First-principles data

[r2SCAN+rVV10] (10-10) CoPtF6 surface (R-3), 5.8 Å film: net spin moment = 0.50 μB/atom
[PBEsol] (11-20) LaZnSi surface (P63/mmc), 8.3 Å film: WF = 3.52 eV
[HSE06] Li3BrI2 (Imm2), substitutional Se on the I site, 1 in 18: calculated maximum bandgap in the neighbourhood of the Fermi energy = 3.376 eV, calculated E_LUMO − E_HOMO = 1.736 eV, M_tot per cell = 1 μB, maximum atom-resolved spin moment = 0.578 μB
[HSE06] Co3Ni2Ag (P-6m2): net spin moment = 1.22 μB/atom
[MS1] Mg2Pb2Se3Te (P1), (010) surface, 8.3 Å film (remark: doubtful: it includes the strain energy of another functional's geometry): surface energy σ = 0.27 J/m^2
[r2SCAN] ordered MgIn0.8Al0.2 (P4/mmm): heat of formation = -0.10 eV per atom
[r2SCAN+D3(BJ)] ordered W0.75Mo0.25Se1.75Te0.25 (Pm), substitutional S on the Se site (site 5 of 7), 1 in 28: substitution energy = -0.52 eV
[PET-OMat-S (machine-learned potential)] Ca2LaCu4Ga2 (C2/m): heat of formation = -0.31 eV per atom
[PBEsol] (001) HfZr4C4N surface (I4/mmm), 11.6 Å film: surface energy σ = 1.92 J/m^2
[HSE06] La3Pd6Zn2Al (P-3m1), (10-10) surface, 4.9 Å film: WF = 3.87 eV
[optPBE-vdW] NbMo2 (I4/mmm): heat of formation = -0.12 eV per atom
[PBEsol] (001) La4RhIn surface (C2/c), 8.4 Å film: WF = 2.83 eV
[MACE-MPA-0 (machine-learned potential)] CsRbFeH4 (I-4m2): transverse wave speed cT in a polycrystalline solid = 1.369 km/s, θD^el = 160.5 K
[SevenNet-0 (machine-learned potential)] Ag7AuAl6 (Amm2): atomic volume = 16.9 Å³ per atom
[r2SCAN] BaPtZn (P63/mmc): atomic volume = 26.1 Å³ per atom
[r2SCAN] (100) Sr2Pd2Bi3 surface (C2/m), 5.3 Å film: average distance from each atom to its closest neighbor = 2.795 Å, film thickness t from the outermost nuclear positions = 3.090 Å, minimum atomic pair distance r_min = 2.751 Å
[vdW-DF2] La8Ru3Pt2 (P-1), neutral Pt-on-La antisite (next to 2 Pt and 2 Ru), 26-atom cell: mean density of states in a window of roughly ±0.4 eV centred on EF = 0.766 states/eV per atom
[PBEsol] Ra2ZrO4 (I4/mmm): atomic volume = 17.5 Å³ per atom
[vdW-DF3-opt2] BaSrNiH4 (Cmcm): me* = 0.55 mₑ
[r2SCAN] ZrTi3N (Pm-3m), neutral Ti monovacancy, 40-atom cell: mean density of states in a window of roughly ±0.4 eV centred on EF = 0.965 states/eV per atom
[SevenNet-0 (machine-learned potential)] ordered YTa0.5Nb0.5O4 (C2): shear modulus (VRH average) = 58.62 GPa, Hill-averaged Young's modulus = 154.0 GPa, highest phonon frequency at q = 0 for the cell used in the calculation = 777.8 cm^-1, isotropic Poisson ratio (VRH) = 0.314, isotropic aggregate VP = 5.850 km/s, transverse wave speed cT in a polycrystalline solid = 3.048 km/s
[r2SCAN+SOC] La2Rh3Ge (R-3m): mean density of states in a window of roughly ±0.4 eV centred on EF = 0.496 states/eV per atom
[HSE03] MnCo3Fe6Ni6 (I4mm): net spin moment = 2.02 μB/atom
[r2SCAN] (010) In2AlSb3 surface (Cm), 8.6 Å film: mean density of states in a window of roughly ±0.2 eV centred on EF = 0.391 states/eV per atom
[r2SCAN] La3PdGa3Ge2 (P-62m), (10-10) surface, 6.3 Å film: surface energy σ = 0.87 J/m^2
[HSE06] Sn2Bi3InSe8 (C2/m), S substituting for Se (next to 3 Bi), 12.5% S: a-axis length = 13.75 Å, b lattice parameter = 4.102 Å, cell parameter along the c axis = 15.58 Å, mean distance between the dopant and its 3 nearest neighbours = 2.732 Å, change in average atomic volume = -0.933 %
[r2SCAN] Sc2NO (R-3m), substitutional Lu on the Sc site, 1 in 26: mean density of states in a window of roughly ±0.4 eV centred on EF = 0.258 states/eV per atom
[EV93] (010) FeCo3Pt surface (P21/m), 3.6 Å film: WF = 4.03 eV
[r2SCAN+rVV10] CsMnBr3 (P63/mmc) (remark: not the ground state): net spin moment = 1.00 μB/atom
[PET-MAD-S 1.6 (machine-learned potential)] La2S3 (dilanthanum trisulfide) (R-3c): atomic volume = 29.9 Å³ per atom; vs experiment: La2S3 (Pnma): volume 25.78 Å³/atom (diffraction)
[r2SCAN] 2H delafossite YCuO2, substitutional Ag on the Cu site, 1 in 8: substitution energy = 0.56 eV
[MACE-MPA-0 (machine-learned potential)] NaAg3ZrSe2S2 (Cmm2): heat of formation = -0.73 eV per atom